Calculated properties

tetragonal BaNi2As2 / PBEsol / near-Fermi-level density of states (DOS, window half-width ≈ 0.2 eV): 0.752 states/eV per atom
pyrite IrO2 / r2SCAN / average volume per atom: 10 Å3/atom; vs observed: IrO2 (P42/mnm): volume = 10.68 Å³/atom (diffraction)
C4H4I2HgN2 (space group C2/c), in the C4H4Br2HgN2 lattice / GLLB-SC (remark: doubtful) / CBM effective mass: 1.46 m_e
La4Ge2SSe (space group Cmmm) / PBEsol / near-Fermi-level density of states (DOS, window half-width ≈ 0.2 eV): 0.309 states/eV per atom / Voigt–Reuss–Hill shear modulus: 37.57 GPa / VRH-averaged elastic modulus E: 95.39 GPa / Poisson's ratio from the Hill-averaged bulk and shear moduli: 0.270 / aggregate compressional wave velocity VP: 4.414 km/s / vt (polycrystal): 2.480 km/s
ordered SnSe0.5Te0.5 (space group Pmn21), +0.8% axial strain in the [100] direction / TASK / CBM effective mass: 0.23 m_e
InGaCrAlO6 (space group R3), FM configuration / r2SCAN / average volume per atom: 10 Å3/atom
Zr3Co4Si4 (space group Immm), -2.4% (001) biaxial strain / r2SCAN (remark: doubtful) / strain energy: 20.38 meV atom⁻¹
ordered Ba0.5Sr0.5Te (space group P4/mmm) / vdW-DF-C09 / average volume per atom: 39 Å3/atom